First-principles data

Formula, Symmetry, System, expt., Method, Remark, Result
HfCr3Al2C2, P3m1, -, -, GGA-PBEsol, without LO-TO splitting, highest optical phonon frequency at Γ 690 1/cm
rock-salt HgO, -, at 8 GPa, -, MS1, -, electronic density of states near the Fermi level (within about 0.2 eV) 0.368 states/eV per atom; average electron speed at the Fermi level 3.296 10⁵ m/s
cubic Pd3 W1, Pm-3n, -, -, PET-OMat-S (machine-learned potential), -, B_0 214 GPa
Sr2In6Sn, P-3m1, -, -, MS-PBEl, doubtful, electronic density of states near the Fermi level (within about 0.2 eV) 0.460 states/eV per atom
trigonal Cu2 Ge1 Sb2 Sr1, P-3m1, with the lattice vectors of SrCu₂SnSb₂, -, HSE06 hybrid DFT, -, elastic modulus C33 40.14 GPa; elastic modulus C44 17.64 GPa; Poisson's ratio from the Hill-averaged bulk and shear moduli 0.293; aggregate compressional wave velocity V_P 3.373 km/s; polycrystalline transverse sound velocity 1.825 km/s; θ_D from elastic constants 207.4 K
monoclinic Ca3 Ga2 Ru2 Sr1, Cm, +1.12% shear deformation between [010] and [100], -, GGA-PBEsol, -, electronic density of states near the Fermi level (within about 0.4 eV) 0.677 states/eV per atom; strain-induced change in total energy 0.214 meV per atom; τ 0.203 GPa
orthorhombic C₁₂H₈O₄S₄, C222₁, -2.4% (001) biaxial strain, "unstrained C12H8O4S4 (C2221): volume = 11.22 Å³/atom (293 K, diffraction)", r2SCAN+D3(BJ)-ATM, -, volume per atom 10.5 Å3/atom
SiCP2, P21, -, -, PET-OMat-S (machine-learned potential), -, total energy with respect to the Pmn21-ordered phase 33.80 meV per atom
triclinic C₁₄H₁₂O₈S₄, P-1, +1% (001) biaxial strain, -, HSE06+D3, -, longest center-to-vertex distance in the C coordination polyhedron 1.485 Å
orthorhombic In2 Ni1 Yb1, Cmcm, "ε_[010] = -3%, uniaxial", -, r2SCAN+SOC, -, electronic density of states near the Fermi level (within about 0.2 eV) 3.365 states/eV per atom
hexagonal C1 Na2 O3, P6₃/mmc, "-1.5% (0001) biaxial strain, out-of-plane dimension fixed", -, GW (G0W0@PBE), -, calculated band-gap energy 6.01 eV
rhombohedral Cd3 Mg1 Se3 Te1, R3m, -, -, r2SCAN meta-GGA, -, calculated band-gap energy 1.40 eV
kotulskite (PdTe), P63/mmc, +1.5% shear strain between [1-100] and [0001], -, optB88-vdW, without LO-TO splitting, highest optical phonon frequency at Γ 156 1/cm
monoclinic La1 Mo1 N3, P2₁/m, "+2% (001) biaxial strain, out-of-plane dimension fixed", -, HSE06 hybrid DFT, -, mean nearest-neighbour (NN) spacing 1.980 Å; minimum first-shell distance around La 2.471 Å; longest center-to-vertex distance in the La coordination polyhedron 2.616 Å
cubic Fe6 Ge1 O8, Fm-3m, at 6 GPa, -, DFT-LDA, -, calculated band-gap energy 0.00 eV
tetragonal Ni1 P3 Rh4 Sr2, P-4m2, +2% (100) biaxial strain, -, GGA-PBEsol, -, volume per atom 16.6 Å3/atom
orthorhombic Ge2 Nb1 Ta1 Zr2, Immm, +2.4% (001) biaxial strain, -, DFT-LDA, "doubtful: the average over energy may be far from the value at the Fermi level itself, and can even change the other way", electronic density of states near the Fermi level (within about 0.2 eV) 0.528 states/eV per atom
monoclinic Al1 B2 N3, C2/m, at 1 GPa, -, DFT-LDA, -, calculated minimum direct band gap 3.012 eV
trigonal Cr3 Hf2 N6 Nb1, P3m1, at 2.5 GPa, -, HSEsol, -, calculated band-gap energy 0.00 eV
rhombohedral Ir3 Sc2 Ti2, R-3m, "ε_[1-100] = -1.5%, uniaxial", -, GGA-PBEsol, -, electronic density of states near the Fermi level (within about 0.2 eV) 0.469 states/eV per atom; strain-induced change in total energy 2.432 meV per atom; uniaxial stress (tension positive) -2.888 GPa
orthorhombic C3 Hf1 Ti3, Cmcm, -, -, SOGGA, -, electronic density of states near the Fermi level (within about 0.4 eV) 0.389 states/eV per atom
tetragonal Bi1 Cu1 Sb1, I4mm, -, -, TASK, -, calculated band-gap energy 0.00 eV
tetragonal Al6 Hf1 Ti1 Tl4, I-42m, -, -, GGA-PBEsol, -, minimum optical phonon frequency ω_min at the Γ point (imaginary modes negative) 44.20 1/cm
trigonal Bi1 I6 Mg1 Tl1, P312, -, -, optB88-vdW, -, B_0 22 GPa